Simulation summary

| Compound | Space group | System | Theory | Remark | Formation energy from the elements [eV atom⁻¹] | lab value |
|---|---|---|---|---|---|---|
| tetragonal Ag₂Y | I4/mmm | - | MACE-MPA-0 (machine-learned potential) | - | -0.34 | formation enthalpy = -79.8 kJ/mol, or -0.2757 eV/atom (high-temperature direct synthesis calorimetry) |
| Ta4WTiC6 | P3m1 | - | PBEsol | - | -0.58 | - |
| monoclinic MoW₂Ta | C2/m | 67% unlike-species pairs, C2/m ordering | PBEsol | - | -0.09 | - |
| tetragonal SnInAg₆ | P4/mmm | - | LDA | - | -0.04 | - |
| CdHfO3 | R32 | - | SevenNet-l3i5 (machine-learned potential) | - | -2.51 | - |
| hexagonal PdTiGe | P-62m | - | PET-OMAD-S (machine-learned potential) | - | -0.76 | - |
| rhombohedral TiSiO₄ | R-3m | - | PBE | - | -2.86 | - |
| tetragonal Ga₄Pt₄YLa | P4mm | - | PBEsol | - | -0.96 | - |
| cubic WSi₂ | Fm-3m | - | PBE | - | 0.53 | WSi2 (C11 tetragonal, I4/mmm): formation enthalpy = -22 kcal/mol |
| Mg3InGaO6 | R3m | - | PBE | doubtful: it includes the strain energy of another functional's geometry | -2.22 | - |
| hexagonal HgCsSb | P6₃/mmc | - | SevenNet-l3i5+D3(BJ) (machine-learned potential) | - | -0.39 | - |
| LiBaAs | P-6m2 | - | PBE | - | -0.97 | - |